Computed values

[BLYP] TiCu (P-6m2), (11-20) surface, 4.1 Å film (remark: doubtful: it includes the strain energy of another functional's geometry): surface energy per unit area = 1.27 J m-2
[DFT (PBEsol)] HfZrCN (P4/mmm), neutral v_N defect, periodic cell with 32 atoms: DOS within ~0.4 eV of E_F = 0.238 states/eV per atom
[rev-vdW-DF2] NbWMo2S8 (P3m1), neutral W_Mo defect (site 1 of 2), 36-site supercell, all Δμ = 0 relative to the elemental phases (remark: doubtful: it includes the strain energy of another functional's geometry): defect formation enthalpy ΔH_f = 0.12 eV
[PET-MAD-S 1.6 (machine-learned potential)] V2Al5 (P4/mbm): volume = 15.4 Å^3/atom
[MACE-MPA-0+D3(BJ) (machine-learned potential)] ordered MgI1.25Br0.75 (Cm): formation energy from the elements = -1.54 eV per atom
[DFT (PBEsol)] W2MoSi6 (C222), (001) surface, 13.2 Å film: E_vac − E_F = 4.33 eV
[DFT (PBE)] ordered InSb0.5P0.5 (P-4m2): bulk modulus K = 46 GPa
[DFT-LDA] B20 CoSi (P213), (001) surface, 8.8 Å film (remark: doubtful: it includes the strain energy of another functional's geometry): surface energy per unit area = 2.37 J m-2
[DFT (PBE)] ordered Si0.5Ge0.5 (Cm), neutral v_Si defect (site 6 of 6), periodic cell with 36 atoms: calculated energy gap between occupied and unoccupied states = 0.000 eV
[r2SCAN+D3(BJ)] TiZrNTe2, ultrathin sheet: DOS within ~0.4 eV of E_F = 0.414 states/eV per atom
[DFT (PBEsol)] ferroelectric sodium nitrite, S_N defect, substituted fraction x = 1/8: net magnetic moment of the simulation cell (spin only) = 1 Bohr magnetons, largest on-site spin moment = 0.303 Bohr magnetons
[DFT (PBE)] Nb6InSn (Pm-3), neutral In vacancy, 32-atom cell (remark: doubtful: the average over energy may be far from the value at the Fermi level itself, and can even change the other way): DOS within ~0.4 eV of E_F = 1.289 states/eV per atom
[DFT (PBEsol)] Ti2TaMo3(010) (Cmmm), thickness t = 6.9 Å: surface energy per unit area = 2.56 J m-2
[SCAN] MoAl5 (P6_322): DOS within ~0.4 eV of E_F = 0.198 states/eV per atom
[hybrid DFT (HSE06)] Sc2InGaO6 (R3): calculated energy band gap = 4.93 eV
[hybrid DFT (HSE06)] CdP4 (cadmium tetraphosphide) (P2_1/c) (remark: doubtful: the step to a band edge, which was taken from another method's bands, may not hold here): calculated direct band gap = 1.042 eV; vs measured: band gap 0.91 eV